Simulation summary

Q: What does DFT (r2SCAN) give for Zr2Re (Cmcm) (no spin)?
A: The volume is 20 Å^3/atom.

Task: estimate the r²SCAN+rVV10 result for lead sesquioxide (P21/c, monoclinic).
Answer: volume 15 Å^3/atom
In experiments on it, the volume is 15.28 Å³/atom (diffraction).